compound  space group  functional  remark  result  experiment
GaBPSb  P3m1  MACE-MPA-0+D3(BJ) (machine-learned potential)  without LO-TO splitting  highest optical phonon frequency at Γ 447 cm⁻¹  -
AuPdIn  F-43m  DFT-PBEsol  -  formation enthalpy -0.11 eV per atom  -
niningerite (MgS)  -  DFT-PBEsol  -  mean atomic volume 17.4 Å3/atom  volume 17.61 Å³/atom (diffraction)
defect chalcopyrite CdIn2Te4  -  PET-OMAD-S (machine-learned potential)  -  c44 19.52 GPa; Voigt-Reuss-Hill Poisson ratio ν_VRH 0.267; v_L (polycrystal) 2.703 km s⁻¹; transverse acoustic velocity v_T in polycrystalline form 1.523 km s⁻¹; Debye temperature from elastic constants 155.1 K  -